Calculated properties

## monoclinic Co1 Ni2 Pt1 Si4 (No. 6), (001) biaxial strain, ε = -1.2%
LDA results
volume: 12.2 Å³/atom

## trigonal Fe2 Mn1 Pt1 (No. 156)
SevenNet-0 (machine-learned potential) results
remark: without LO-TO splitting
top optical phonon: 274 cm-1

## hexagonal C4 Si1 Ti6 V1 (No. 187), (10-10) biaxial strain, ε = +3%
WC results
remark: doubtful: the run may have ended in a false, metastable or unconverged electronic or spin state
net moment: 0.00 μB/atom

## trigonal ordered Ge0.2Si0.8C (No. 156)
PET-MAD-S 1.6 (machine-learned potential) results
elastic constant C44: 146.8 GPa

## orthorhombic F2 Mo1 Ni1 O3 (No. 63)
PBE+U results
lattice constant a: 3.580 Å
lattice constant b: 10.24 Å
lattice constant c: 9.858 Å

## MnRu3 (Cmmm)
r2SCAN results
density of states within about 0.2 eV of the Fermi level: 0.946 states/eV per atom
mean Fermi velocity: 4.942 10⁵ m/s
spin polarisation near the Fermi level: 9.73 %
largest spin moment on one atom: 3.399 μB

## Si3C (R3m), at 5 GPa
PBEsol results
volume: 13.6 Å³/atom

## cubic Ag1 Cd1 Mg1 Sn1 (No. 216)
PBEsol results
volume: 21.0 Å³/atom

## V9FeO15F5 (Amm2)
PBE+U results
volume: 11.0 Å³/atom

## rhombohedral gallium(III) sulfide (Ga2S3) (No. 148)
PBE results
lowest optical phonon at the zone centre (negative if imaginary): 67.63 cm⁻¹

## NaCl-type sodium bromide, under 1.5 GPa pressure
GW (G₀W₀@PBE) results
calculated smallest direct gap: 6.806 eV
expt.: NaBr (Fm-3m) at ambient pressure: band gap = 7.1 eV

## tetragonal Al1 Cu2 In1 Se4 (No. 82)
GLLB-SC results
calculated smallest direct gap: 1.366 eV

## SnS2 (Fd-3m), +0.5% biaxial strain in the (001) plane
HSE06@PBE results
calculated band gap: 1.99 eV
expt.: unstrained SnS2 (hexagonal, P-3m1): band gap = 2.3 eV

## R8 Si (R-3)
LDA results
remark: doubtful: it includes the strain energy of another functional's geometry
energy relative to the diamond structure: 118.2 meV/atom

## rhombohedral Cl12 Cs4 Hf1 Ti1 (No. 166)
PBEsol results
energy of formation: -2.01 eV/atom

## orthorhombic Hf2 S8 Ti1 Zr1 (No. 21), under uniaxial strain of +3% in the [001] direction
LDA results
volume: 20.8 Å³/atom

## tetragonal Bi1 O6 P1 Pb2 (No. 123)
PBEsol results
energy of formation: -1.06 eV/atom

## Fe5Co2MnNi2 (P4/mmm), -2% uniaxial strain along [100]
PBEsol results
calculated band gap: 0.00 eV

## cubic cobalt (Co) (No. 225)
LAK results
volume: 11.6 Å³/atom
expt.: volume = 11.17 Å³/atom (diffraction)

## orthorhombic Li3 P1 S2 Se2 (No. 42), under uniaxial strain of -1.5% in the [001] direction
PBE results
mean electron mass: 0.63 m_e

## rhombohedral Ga1 In1 O6 Sc2 (No. 146)
HSE06+D3(BJ)-ATM results
calculated smallest direct gap: 5.583 eV

## trigonal Cl3 Cu1 In2 (No. 164)
PET-OMat-S (machine-learned potential) results
remark: doubtful: it relaxed to a cell whose proportions differ from the given one's by over 8%
energy of formation: -0.72 eV/atom

## trigonal Ga3 In1 S1 Se3 (No. 156), under uniaxial strain of +1.5% in the [0001] direction
PBE+D3(BJ) results
calculated band gap: 0.90 eV

## SiGe (P3m1), -0.8% biaxial strain in the (0001) plane
PBE results
lattice constant a: 3.930 Å
lattice constant c: 13.02 Å
density: 3.841 g/cm³
mean distance to the nearest neighbour: 2.398 Å
shortest distance from Ge to its first shell of neighbours: 2.413 Å
longest distance from Ge to its first shell of neighbours: 2.497 Å